Simulation summary

Crystal & Symmetry & Case & Functional & Remark & Result & measured \\
\hline
Fe2Co3Pt4 & C2/m & - & r2SCAN & - & density of states within about 0.4 eV of the Fermi energy 0.562 states/eV per atom; spin polarization P close to the Fermi level -52.70 %; Voigt–Reuss–Hill shear modulus 84.18 GPa; VRH Young's modulus 223.3 GPa; highest spin moment of any atom 3.327 Bohr magnetons; ν (Hill average) 0.326 & - \\
CrAl12 & - & (001)-oriented slab, ~8 Å thick, outermost Al replaced by Ga & HSEsol & doubtful & WF 4.31 eV & - \\
Nb2MoCrN4 & C2/m & neutral Cr-on-Nb antisite, 32-atom cell & r2SCAN & doubtful & density of states within about 0.4 eV of the Fermi energy 0.247 states/eV per atom; spin polarization P close to the Fermi level 11.17 %; net spin magnetisation per cell 0.355 Bohr magnetons; highest spin moment of any atom 2.420 Bohr magnetons & - \\
CoNiAl6 & R3m & (11-20) surface, 6.9 Å film & r2SCAN+rVV10 & - & WF 4.20 eV & - \\
TiNb2C2 & C2/c & Si substituting for C, 1 in 12 & r2SCAN & - & density of states within about 0.4 eV of the Fermi energy 0.519 states/eV per atom & - \\
Ti2Ta2C3 & P-1 & Sc substituting for Ta, 1 in 8 & r2SCAN-L & doubtful: it includes the strain energy of another functional's geometry & ΔE_sub -0.17 eV & - \\
Cs3KNa4Se2Te2 & I4mm & - & PBEsol & - & V/N 34.8 A^3/atom & - \\
SrAg2S2 & P-3m1 & - & PET-MAD-S 1.6 (machine-learned potential) & - & elastic modulus C44 18.84 GPa; ν (Hill average) 0.329; longitudinal acoustic velocity (polycrystalline average) 3.959 km s⁻¹; speed of sound (shear waves, polycrystal) 1.997 km s⁻¹; θD^el 236.4 K & - \\
Zr2CuTe4 & Fd-3m & - & HSE06 & - & density of states within about 0.4 eV of the Fermi energy 0.398 states/eV per atom & - \\
Co3Cu4 & R3m & - & r2SCAN+rVV10 & - & magnetic moment per atom 0.77 μB/atom & - \\
Ga2AlN3 & P-4m2 & neutral Ga vacancy defect (Vac(Ga)) (site 3 of 3), 48 atoms per supercell & DD-RSH-CAM & doubtful & calculated maximum bandgap in the neighbourhood of the Fermi energy 0.857 eV & Ga2AlN3 (alloy, P63mc): band gap = 4.09 eV (film, photoluminescence peak) \\
Mg3La4Ge & P4/mmm & - & HSE06 & - & density of states within about 0.2 eV of the Fermi energy 0.732 states/eV per atom & - \\
Rh5Zn & P4/mmm & - & SevenNet-0 (machine-learned potential) & - & Voigt–Reuss–Hill shear modulus 47.43 GPa; VRH Young's modulus 131.6 GPa; elastic modulus C11 286.5 GPa; elastic modulus C12 122.7 GPa; elastic modulus C13 175.0 GPa; elastic modulus C33 224.5 GPa & - \\
Zr4I4Br3Cl & P1 & - & PET-OMat-S+D3(BJ) (machine-learned potential) & - & Voigt–Reuss–Hill shear modulus 16.40 GPa; VRH Young's modulus 41.26 GPa; highest Γ-point phonon frequency of the simulation cell 282.5 cm^-1; energy of mixing ΔE_mix (reference states: ZrICl and ZrIBr, both in space group Cm) 1.055 meV per atom; ν (Hill average) 0.258 & - \\
Nb4Cr4CN3 & Amm2 & neutral O in an interstitial position (O(i)), 24 atoms per supercell & r2SCAN & - & greatest distance moved by any host atom 0.438 angstrom & - \\
Cs2PtCl2Br2 & Pmm2 & neutral Br vacancy defect (Vac(Br)), 28 atoms per supercell & HSEsol & - & calculated maximum bandgap in the neighbourhood of the Fermi energy 2.390 eV; calculated E_LUMO − E_HOMO 2.390 eV; net spin magnetisation per cell 1 Bohr magnetons; highest spin moment of any atom 0.579 Bohr magnetons & - \\
CaLaInGa(110) surface & F-43m & 8.0 Å slab & r2SCAN & doubtful: the cell's symmetry or starting geometry may have kept it from a lower structure & min. internuclear distance 3.195 angstrom & - \\
CoPt9Cu2 & P4/mmm & neutral Pt vacancy defect (Vac(Pt)) (site 3 of 4), 48-atom cell, μi = μi(pure element) & PBEsol & doubtful & defect formation enthalpy ΔHf 1.58 eV & - \\
BaSrPtZn & R3m & - & SevenNet-0 (machine-learned potential) & - & V/N 36.6 A^3/atom & - \\
Nb2Co2In(101) surface & P4/mbm & 8.4 Å slab & MS-B86bl & - & WF 3.71 eV & - \\
NaN3 & R-3m & C substituting for N (4-fold site), 1 in 39 & BEEF-vdW & - & net spin magnetisation per cell 1 Bohr magnetons; highest spin moment of any atom 0.387 Bohr magnetons & - \\
ScPtPd6 & P4/mmm & neutral Pt vacancy, 32-atom cell & PBEsol & - & density of states within about 0.4 eV of the Fermi energy 1.114 states/eV per atom & - \\
Au4Sn2Sb & P21/m & Ga substituting for Au (7-fold site), 1 in 16 & PBEsol & - & ΔE_sub 0.22 eV & - \\
V2Ir3Zn & P4/mmm & neutral Zn-on-V antisite, 24-atom cell, from the pure elements & optB88-vdW & doubtful: it includes the strain energy of another functional's geometry & defect formation enthalpy ΔHf 0.78 eV & - \\
Zr2PtSi2 & Immm & - & PET-MAD-S 1.6 (machine-learned potential) & - & Voigt–Reuss–Hill shear modulus 92.02 GPa; VRH Young's modulus 228.2 GPa; ν (Hill average) 0.240; longitudinal acoustic velocity (polycrystalline average) 5.618 km s⁻¹; speed of sound (shear waves, polycrystal) 3.286 km s⁻¹; θD^el 422.7 K & - \\
WPt6Zn & P4/mmm & neutral Pt on the Zn site (Pt(Zn)), 32-atom cell, μi = μi(pure element) & AM05 & doubtful: it includes the strain energy of another functional's geometry & defect formation enthalpy ΔHf 1.48 eV & - \\
Sc3Hf2N4(001) surface & C2/m & 13.4 Å slab & HISS & - & calculated band gap Eg 0.00 eV & - \\
MoCo2Al(110) surface & Fm-3m & 4.1 Å slab & r2SCAN & - & spin polarization P close to the Fermi level -41.78 %; highest spin moment of any atom 0.848 Bohr magnetons & - \\
fluorite-type PtSn2 & Fm-3m & (311) surface, 7.8 Å film & HSE06 & - & calculated band gap Eg 0.00 eV & - \\
Ti2SnO6(11-20) surface & P-31m & 10.0 Å slab & HISS+SOC & - & electron affinity χ 4.55 eV & - \\
RuNi4Si10 & R-3m & substitutional Ge impurity at the Si site (Ge(Si)) (site 4 of 5), with 10% germanium & HISS & - & density of states within about 0.4 eV of the Fermi energy 0.175 states/eV per atom & - \\
Pt2Si3 & P6_3/mmc & substitutional Au impurity at the Pt site (Au(Pt)), site fraction 1/16 & mBEEF & doubtful: it includes the strain energy of another functional's geometry & ΔE_sub 1.81 eV & - \\